First-principles data

ZrPd2 (I4/mmm) / r2SCAN / V/N: 17.2 Å³ per atom
YSc2 (R-3m) / r2SCAN / V/N: 27.6 Å³ per atom
Ca2Ta2O7 (C2/m) / r2SCAN / V/N: 16.0 Å³ per atom; vs lab value: Ca2Ta2O7 (Fd-3m): volume = 12.67 Å³/atom (diffraction)
Zr3ZnO (Cmcm) / r2SCAN / V/N: 16.9 Å³ per atom
HfMn3 (I4mm) / r2SCAN / V/N: 16.1 Å³ per atom
brannerite-type MgV2O6 / r²SCAN+U / V/N: 11.2 Å³ per atom; vs lab value: volume = 11.28 Å³/atom (diffraction)
Ca3Rh4Ga4 (I-43m) / PBEsol / V/N: 19.6 Å³ per atom
Ca2Fe7O11 (C2/m) / r²SCAN+U / V/N: 10.7 Å³ per atom
SrCu(SeO3)2 (C2/c) / r²SCAN+U / V/N: 15.3 Å³ per atom; vs lab value: volume = 15.26 Å³/atom (diffraction)
PdTe5 (P2/m) / r²SCAN+rVV10 / V/N: 28.6 Å³ per atom
ε-VO(PO4) (Cc) / r2SCAN / V/N: 11.7 Å³ per atom; vs lab value: VO(PO4) (Pnma): volume = 11.87 Å³/atom (diffraction)
BaCu2O2 (I41/amd) / r²SCAN+U / V/N: 16.4 Å³ per atom; vs lab value: volume = 16.48 Å³/atom (diffraction)
DyVO4 (I41/a) / r2SCAN / V/N: 11.7 Å³ per atom; vs lab value: DyVO4 (I41/amd): volume = 13.34 Å³/atom (diffraction)
Y4PdZn (F-43m) / r2SCAN / V/N: 25.8 Å³ per atom
MgZn2Se3 (Imm2) / r²SCAN+rVV10 / V/N: 23.6 Å³ per atom
Na2CrF4 (P21/c) / HSE06 / V/N: 13.0 Å³ per atom; vs lab value: volume = 12.92 Å³/atom (diffraction)
SmFe2Co2B (Cmm2) / r2SCAN / V/N: 13.1 Å³ per atom
Ti3C2N (Immm) / r2SCAN / V/N: 9.9 Å³ per atom
Pr2O2S (P-3m1) / r²SCAN+rVV10 / V/N: 19.0 Å³ per atom
Ga3O3(AsO4) (R3m) / r2SCAN / V/N: 11.6 Å³ per atom
Co3AlO6 (R3) / r²SCAN+U / V/N: 8.5 Å³ per atom
spinel MgSc2Se4 (Fd-3m) / r2SCAN / V/N: 24.9 Å³ per atom
AgGaGeSe4 (I-4) / r2SCAN / V/N: 25.5 Å³ per atom
SbTeSe (C2/m) / r²SCAN+rVV10 / V/N: 30.5 Å³ per atom